Relaxed structures from a DFT study of Se on N's site in InN (P63mc)

They can include metastable forms and reference structures, such as a clean host or a free molecule. Learned potentials proposed many of the starting structures, and made any amorphous part.

A periodic cell (In36N35Se, charge +1), relaxed in r2SCAN:
72
Lattice="10.6423 0 0 5.3212 9.2165 0 0 0 11.4437" pbc="T T T"
In 5.329 5.125 0.002
Se 10.644 2.048 2.095
N 3.583 2.054 2.148
N 7.06 2.055 2.148
N 8.845 5.146 2.148
N 12.44 5.147 2.147
N 7.106 8.158 2.147
N 14.18 8.157 2.147
N 5.321 5.12 2.165
N 10.643 8.191 2.164
In 5.321 1.023 2.843
In 3.55 4.097 2.847
In 7.09 4.098 2.848
In 5.321 7.164 2.848
In 8.868 7.168 2.843
In 12.416 7.168 2.843
In 2.051 0.863 2.999
In 8.59 0.863 2.999
In 10.642 4.416 2.999
N 5.33 1.025 5.009
N 3.555 4.102 5.01
N 7.099 4.103 5.01
N 5.328 7.17 5.011
N 8.88 7.177 5.01
N 12.421 7.177 5.009
N 1.81 1.011 5.113
N 8.848 1.012 5.109
N 10.648 4.137 5.113
In 3.593 2.077 5.739
In 7.066 2.078 5.739
In 10.65 2.054 5.701
In 5.327 5.125 5.711
In 8.835 5.148 5.74
In 12.462 5.148 5.739
In 7.1 8.152 5.741
In 10.651 8.199 5.713
In 14.2 8.155 5.74
N 10.642 2.048 7.894
N 3.576 2.064 7.886
N 7.065 2.065 7.885
N 5.319 5.119 7.878
N 8.837 5.138 7.887
N 12.444 5.136 7.886
N 7.094 8.155 7.887
N 10.642 8.192 7.881
N 14.19 8.157 7.886
In 1.815 0.997 8.473
In 8.825 0.999 8.475
In 10.64 4.145 8.473
In 5.321 1.015 8.594
In 3.557 4.102 8.592
In 7.081 4.102 8.591
In 5.319 7.153 8.592
In 8.876 7.173 8.596
In 12.408 7.172 8.594
N 1.827 1.001 10.642
N 8.835 1.004 10.644
N 10.649 4.155 10.642
N 5.33 1.027 10.758
N 3.553 4.099 10.76
N 7.103 4.099 10.758
N 5.328 7.174 10.758
N 8.877 7.173 10.758
N 12.423 7.175 10.757
In 10.653 2.055 10.953
In 3.548 2.048 11.419
In 7.113 2.048 11.419
In 8.884 5.119 11.419
In 12.416 5.122 11.419
In 7.101 8.206 11.419
In 10.65 8.197 11.437
In 14.198 8.209 11.419

A periodic cell (In70N69Se, charge +1), relaxed in r2SCAN:
140
Lattice="10.6423 6.1444 -5.7219 3.5474 12.2887 5.7219 12.4161 -3.0722 5.7219" pbc="T T T"
N 8.82 5.046 -3.579
N 12.453 5.056 -3.577
Se 10.641 8.192 -3.609
In 7.047 4.025 -2.878
In 10.64 4.103 -2.874
In 8.549 6.984 -2.747
In 12.733 6.991 -2.744
N 1.826 0.998 -0.798
N 7.086 4.091 -0.708
N 10.639 4.11 -0.71
N 14.189 4.099 -0.722
N 17.733 4.093 -0.713
N 15.977 7.172 -0.704
N 14.189 10.238 -0.698
N 12.427 13.321 -0.704
N 8.832 7.146 -0.642
N 12.457 7.151 -0.638
N 10.648 10.284 -0.637
In 10.642 8.192 -0.057
In 3.551 2.043 -0.022
In 7.096 2.044 -0.013
In 10.635 2.055 -0.04
In 14.206 2.053 -0.04
In 5.313 5.116 -0.011
In 8.86 5.087 0.026
In 12.417 5.088 0.022
In 15.96 5.121 -0.027
In 19.508 5.111 -0.03
In 7.062 8.201 0.026
In 14.226 8.209 0.03
In 17.753 8.19 -0.006
In 8.841 11.282 0.021
In 12.45 11.287 0.03
In 15.964 11.265 -0.005
In 14.196 14.351 -0.006
N 10.633 2.071 2.124
N 14.215 2.071 2.124
N 15.919 5.134 2.139
N 19.422 5.115 2.143
N 10.641 8.192 2.116
N 21.247 8.257 2.146
N 19.48 11.283 2.142
N 10.632 14.292 2.139
N 17.737 14.302 2.141
N 5.327 -1.026 2.151
N 3.637 2.049 2.151
N 17.728 2.043 2.155
N 7.142 2.061 2.153
N 5.316 5.118 2.158
N 8.86 5.118 2.18
N 12.399 5.115 2.175
N 1.819 5.197 2.151
N 7.089 8.186 2.179
N 14.193 8.2 2.184
N 17.745 8.191 2.163
N 8.855 11.254 2.175
N 12.424 11.264 2.185
N 15.956 11.261 2.164
N 14.192 14.345 2.163
In 5.407 1.019 2.847
In 8.896 1.022 2.842
In 15.955 1.02 2.843
In 12.423 1.084 2.754
In 17.651 4.091 2.844
In 8.875 7.173 2.837
In 12.407 7.171 2.831
In 15.968 7.17 2.844
In 19.515 7.163 2.848
In 10.64 10.231 2.831
In 17.729 10.241 2.849
In 21.251 10.305 2.833
In 12.419 13.316 2.845
In 15.959 13.306 2.849
In 19.516 13.317 2.831
In 17.776 16.324 2.832
In 3.548 4.097 2.858
In 7.087 4.098 2.859
In 10.629 4.098 2.864
In 14.173 4.103 2.854
In 5.318 7.162 2.859
In 7.089 10.229 2.862
In 14.194 10.243 2.875
In 8.865 13.296 2.854
In 23.063 7.532 2.979
N 10.595 -2.078 4.92
N 12.421 1.081 4.924
N 8.883 1.015 5.018
N 15.954 1.018 5.018
N 7.089 4.09 5.025
N 10.637 4.096 5.027
N 14.19 4.1 5.021
N 17.729 4.089 5.014
N 5.314 7.165 5.025
N 8.871 7.168 5.005
N 12.408 7.164 4.998
N 15.968 7.161 5.006
N 19.522 7.157 5.012
N 7.093 10.234 5.025
N 10.636 10.234 4.998
N 14.193 10.241 5.043
N 17.74 10.242 5.024
N 21.288 10.237 5
N 3.548 10.255 5.017
N 8.873 13.309 5.02
N 12.413 13.319 5.006
N 15.967 13.313 5.025
N 19.521 13.318 4.996
N 23.054 13.308 5.009
In 12.417 -1.024 5.24
In 10.65 2.048 5.698
In 14.187 2.054 5.7
In 8.86 5.125 5.697
In 12.412 5.124 5.701
In 15.961 5.123 5.708
In 7.095 8.183 5.696
In 10.642 8.191 5.695
In 14.186 8.175 5.679
In 17.739 8.182 5.681
In 5.325 11.27 5.696
In 8.87 11.258 5.7
In 12.4 11.27 5.679
In 15.967 11.266 5.718
In 19.523 11.276 5.682
In 23.058 11.261 5.695
In 21.286 14.338 5.704
In 24.823 14.337 5.692
N 14.189 8.165 7.845
N 17.752 8.174 7.845
N 12.392 11.278 7.845
N 19.542 11.277 7.846
N 12.417 5.126 7.874
N 15.997 5.155 7.874
N 10.645 8.194 7.864
N 15.967 11.267 7.916
In 14.141 10.213 8.469
In 17.792 10.218 8.475
In 14.228 4.173 8.569
In 12.412 7.172 8.562
In 15.975 7.193 8.563
In 10.643 10.236 8.561

A periodic cell (In36N35Se, charge +1), relaxed in HSE06:
72
Lattice="10.6423 0 0 5.3212 9.2165 0 0 0 11.4437" pbc="T T T"
In 5.329 5.125 0.002
Se 10.644 2.048 2.095
N 3.583 2.054 2.148
N 7.06 2.055 2.148
N 8.845 5.146 2.148
N 12.44 5.147 2.147
N 7.106 8.158 2.147
N 14.18 8.157 2.147
N 5.321 5.12 2.165
N 10.643 8.191 2.164
In 5.321 1.023 2.843
In 3.55 4.097 2.847
In 7.09 4.098 2.848
In 5.321 7.164 2.848
In 8.868 7.168 2.843
In 12.416 7.168 2.843
In 2.051 0.863 2.999
In 8.59 0.863 2.999
In 10.642 4.416 2.999
N 5.33 1.025 5.009
N 3.555 4.102 5.01
N 7.099 4.103 5.01
N 5.328 7.17 5.011
N 8.88 7.177 5.01
N 12.421 7.177 5.009
N 1.81 1.011 5.113
N 8.848 1.012 5.109
N 10.648 4.137 5.113
In 3.593 2.077 5.739
In 7.066 2.078 5.739
In 10.65 2.054 5.701
In 5.327 5.125 5.711
In 8.835 5.148 5.74
In 12.462 5.148 5.739
In 7.1 8.152 5.741
In 10.651 8.199 5.713
In 14.2 8.155 5.74
N 10.642 2.048 7.894
N 3.576 2.064 7.886
N 7.065 2.065 7.885
N 5.319 5.119 7.878
N 8.837 5.138 7.887
N 12.444 5.136 7.886
N 7.094 8.155 7.887
N 10.642 8.192 7.881
N 14.19 8.157 7.886
In 1.815 0.997 8.473
In 8.825 0.999 8.475
In 10.64 4.145 8.473
In 5.321 1.015 8.594
In 3.557 4.102 8.592
In 7.081 4.102 8.591
In 5.319 7.153 8.592
In 8.876 7.173 8.596
In 12.408 7.172 8.594
N 1.827 1.001 10.642
N 8.835 1.004 10.644
N 10.649 4.155 10.642
N 5.33 1.027 10.758
N 3.553 4.099 10.76
N 7.103 4.099 10.758
N 5.328 7.174 10.758
N 8.877 7.173 10.758
N 12.423 7.175 10.757
In 10.653 2.055 10.953
In 3.548 2.048 11.419
In 7.113 2.048 11.419
In 8.884 5.119 11.419
In 12.416 5.122 11.419
In 7.101 8.206 11.419
In 10.65 8.197 11.437
In 14.198 8.209 11.419

A periodic cell (In36N35Se, net moment 1 μB), relaxed in HSE06 with forces of up to 0.16 eV/Å left:
72
Lattice="10.6423 0 0 5.3212 9.2165 0 0 0 11.4437" pbc="T T T"
In 5.33 5.125 0.001
Se 10.642 2.048 2.098
N 3.586 2.054 2.149
N 7.06 2.055 2.149
N 8.848 5.15 2.148
N 12.442 5.151 2.148
N 7.11 8.159 2.147
N 14.179 8.156 2.148
N 5.323 5.12 2.164
N 10.645 8.193 2.16
In 5.322 1.022 2.844
In 3.552 4.098 2.848
In 7.093 4.099 2.848
In 5.323 7.163 2.848
In 8.873 7.17 2.843
In 12.415 7.169 2.844
In 2.055 0.861 2.997
In 8.587 0.859 2.998
In 10.644 4.423 2.998
N 5.328 1.024 5.01
N 3.556 4.101 5.01
N 7.098 4.101 5.011
N 5.327 7.168 5.011
N 8.878 7.175 5.01
N 12.42 7.174 5.009
N 1.809 1.009 5.107
N 8.846 1.01 5.106
N 10.648 4.134 5.108
In 3.591 2.075 5.739
In 7.066 2.075 5.74
In 10.649 2.052 5.706
In 5.328 5.124 5.714
In 8.836 5.145 5.738
In 12.462 5.145 5.738
In 7.1 8.152 5.74
In 10.65 8.197 5.713
In 14.2 8.152 5.74
N 10.646 2.048 7.904
N 3.579 2.065 7.885
N 7.071 2.066 7.884
N 5.325 5.121 7.881
N 8.844 5.138 7.883
N 12.448 5.137 7.884
N 7.099 8.16 7.886
N 10.646 8.194 7.881
N 14.195 8.161 7.885
In 1.821 0.997 8.477
In 8.827 0.998 8.479
In 10.645 4.148 8.476
In 5.325 1.018 8.592
In 3.56 4.102 8.59
In 7.088 4.102 8.59
In 5.324 7.157 8.591
In 8.879 7.172 8.592
In 12.414 7.172 8.591
N 1.826 1.002 10.646
N 8.834 1.004 10.647
N 10.649 4.153 10.644
N 5.329 1.027 10.755
N 3.553 4.099 10.757
N 7.104 4.099 10.756
N 5.328 7.174 10.757
N 8.878 7.173 10.753
N 12.422 7.174 10.753
In 10.653 2.054 10.94
In 3.55 2.048 11.419
In 7.111 2.049 11.419
In 8.883 5.121 11.418
In 12.417 5.122 11.418
In 7.103 8.204 11.417
In 10.651 8.197 11.434
In 14.198 8.206 11.418

A periodic cell (In36N35Se, charge +1), relaxed in DD-RSH-CAM:
72
Lattice="10.6423 0 0 5.3212 9.2165 0 0 0 11.4437" pbc="T T T"
In 5.328 5.125 0.005
Se 10.643 2.047 2.076
N 3.585 2.053 2.148
N 7.058 2.054 2.149
N 8.845 5.147 2.147
N 12.44 5.148 2.148
N 7.107 8.156 2.146
N 14.178 8.155 2.148
N 5.322 5.12 2.169
N 10.643 8.191 2.164
In 5.321 1.023 2.843
In 8.868 7.167 2.842
In 12.417 7.167 2.844
In 3.55 4.097 2.85
In 7.091 4.098 2.853
In 5.321 7.164 2.852
In 2.057 0.859 2.997
In 8.585 0.86 2.999
In 10.641 4.421 2.997
N 5.329 1.024 5.01
N 3.557 4.103 5.014
N 7.098 4.104 5.016
N 5.328 7.169 5.016
N 8.88 7.177 5.01
N 12.419 7.177 5.011
N 1.813 1.01 5.109
N 8.843 1.01 5.108
N 10.649 4.141 5.109
In 3.591 2.076 5.74
In 7.065 2.076 5.741
In 10.649 2.054 5.697
In 5.327 5.125 5.718
In 8.837 5.148 5.74
In 12.461 5.147 5.741
In 7.101 8.154 5.741
In 10.65 8.199 5.718
In 14.198 8.155 5.742
N 10.642 2.047 7.891
N 3.575 2.064 7.886
N 7.067 2.064 7.886
N 5.321 5.119 7.888
N 8.839 5.136 7.885
N 12.445 5.136 7.886
N 7.095 8.158 7.886
N 10.643 8.192 7.885
N 14.191 8.159 7.887
In 1.816 0.999 8.475
In 8.826 0.999 8.479
In 10.642 4.146 8.475
In 5.321 1.017 8.592
In 3.555 4.1 8.594
In 7.086 4.101 8.594
In 5.321 7.157 8.594
In 8.875 7.171 8.591
In 12.41 7.171 8.592
N 1.826 1.002 10.642
N 8.833 1.004 10.646
N 10.649 4.155 10.641
N 5.33 1.026 10.755
N 3.553 4.1 10.761
N 7.103 4.1 10.761
N 5.328 7.174 10.761
N 8.878 7.175 10.753
N 12.421 7.175 10.755
In 10.651 2.055 10.939
In 3.549 2.047 11.416
In 7.108 2.048 11.418
In 8.883 5.123 11.416
In 12.416 5.124 11.416
In 7.103 8.205 11.415
In 10.649 8.197 11.435
In 14.196 8.205 11.417

A periodic cell (In36N35Se, net moment 1 μB), relaxed in DD-RSH-CAM with forces of up to 0.15 eV/Å left:
72
Lattice="10.6423 0 0 5.3212 9.2165 0 0 0 11.4437" pbc="T T T"
In 5.33 5.125 0.001
Se 10.642 2.048 2.096
N 3.587 2.054 2.149
N 7.058 2.054 2.149
N 8.848 5.151 2.148
N 12.442 5.151 2.148
N 7.111 8.158 2.147
N 14.178 8.155 2.148
N 5.323 5.12 2.164
N 10.645 8.193 2.16
In 5.322 1.022 2.844
In 3.552 4.098 2.847
In 7.093 4.099 2.847
In 5.323 7.163 2.847
In 8.872 7.17 2.843
In 12.415 7.169 2.843
In 2.061 0.858 3
In 8.581 0.856 3.001
In 10.644 4.429 3.001
N 5.328 1.024 5.01
N 3.557 4.101 5.01
N 7.098 4.101 5.011
N 5.328 7.168 5.011
N 8.878 7.175 5.01
N 12.42 7.175 5.009
N 1.811 1.009 5.111
N 8.845 1.01 5.109
N 10.648 4.135 5.111
In 3.592 2.076 5.739
In 7.065 2.076 5.74
In 10.649 2.052 5.707
In 5.328 5.124 5.713
In 8.836 5.146 5.739
In 12.463 5.146 5.739
In 7.1 8.151 5.741
In 10.65 8.197 5.713
In 14.2 8.152 5.74
N 10.646 2.048 7.905
N 3.579 2.065 7.885
N 7.07 2.066 7.885
N 5.325 5.121 7.881
N 8.843 5.138 7.884
N 12.448 5.137 7.885
N 7.099 8.159 7.886
N 10.646 8.194 7.881
N 14.194 8.16 7.885
In 1.822 0.997 8.476
In 8.826 0.997 8.477
In 10.644 4.149 8.474
In 5.325 1.017 8.592
In 3.56 4.102 8.59
In 7.088 4.102 8.59
In 5.324 7.156 8.591
In 8.879 7.172 8.592
In 12.413 7.172 8.591
N 1.828 1.001 10.643
N 8.833 1.004 10.645
N 10.649 4.154 10.641
N 5.33 1.027 10.755
N 3.553 4.099 10.757
N 7.104 4.099 10.756
N 5.329 7.174 10.757
N 8.879 7.173 10.754
N 12.423 7.174 10.754
In 10.653 2.054 10.93
In 3.55 2.048 11.418
In 7.111 2.049 11.418
In 8.884 5.121 11.417
In 12.417 5.122 11.417
In 7.104 8.204 11.417
In 10.651 8.197 11.434
In 14.198 8.206 11.417
